r²SCAN gives InAl<sub>4</sub>As<sub>4</sub>Sb (R3m) a calculated smallest direct gap of 1.014 eV.

MACE-MPA-0 (machine-learned potential) predicts that FeGa4Al (I4/mcm) (+1% uniaxial strain along [110]) has an energy relative to the unstrained cell of 0.538 meV/atom and a uniaxial stress, positive in tension of 1.113 GPa.

PBEsol predicts that MnCoFe2Ni2 (P2/m) has a lowest optical phonon at the zone centre (negative if imaginary) of 138.0 cm⁻¹.

PET-OMat-S (machine-learned potential) gives Y<sub>2</sub>AuMg (Fm-3m) (+1% isotropic strain within the (111) plane) a volume of 25.2 Å³/atom.

PBEsol gives IrN<sub>2</sub> (P2<sub>1</sub>/c) (uniaxial [010] strain of +1%, laterally clamped) a hole mass (harmonic mean over directions) of 0.396 m_e, an energy relative to the unstrained cell of 2.348 meV/atom and a uniaxial stress, positive in tension of 8.535 GPa.

GAM gives MgHgSn<sub>2</sub>As<sub>4</sub> (I-4) (remark: without LO-TO splitting) a top optical phonon of 250 cm-1.

SevenNet-l3i5 (machine-learned potential) predicts that CdZn<sub>3</sub>SnO<sub>6</sub> (R3m) has an energy of formation of -1.31 eV/atom.

MACE-MPA-0 (machine-learned potential) predicts that Pt<sub>2</sub>RhCo<sub>4</sub>Ni (P4/mmm) has a lowest optical phonon at the zone centre (negative if imaginary) of 89.45 cm⁻¹.

PET-OMAD-S (machine-learned potential) predicts that InGa<sub>3</sub>Al<sub>3</sub>Sb<sub>7</sub> (R3m) has a shear modulus (Hill average) of 25.64 GPa, a Young's modulus (Hill average) of 65.11 GPa, an elastic constant C11 of 86.16 GPa, an elastic constant C12 of 30.16 GPa, an elastic constant C13 of 24.41 GPa and an elastic constant C33 of 94.34 GPa.

GLLB-SC predicts that PbGe4SiN8 (I-4) has a calculated band gap of 2.42 eV.

PET-OMAD-S (machine-learned potential) gives Ba<sub>4</sub>As<sub>2</sub>S (Fd-3m) a volume of 42.7 Å³/atom.

r²SCANh gives SrTa<sub>2</sub>O<sub>6</sub> (P-31m) ((10-10) biaxial strain, ε<sub>∥</sub> = +2.4%, ε<sub>⊥</sub> = 0) a calculated band gap of 5.75 eV. Measurements on unstrained SrTa2O6 (Pnma) find a band gap of 4.4 eV (powder, diffuse-reflection absorption spectroscopy).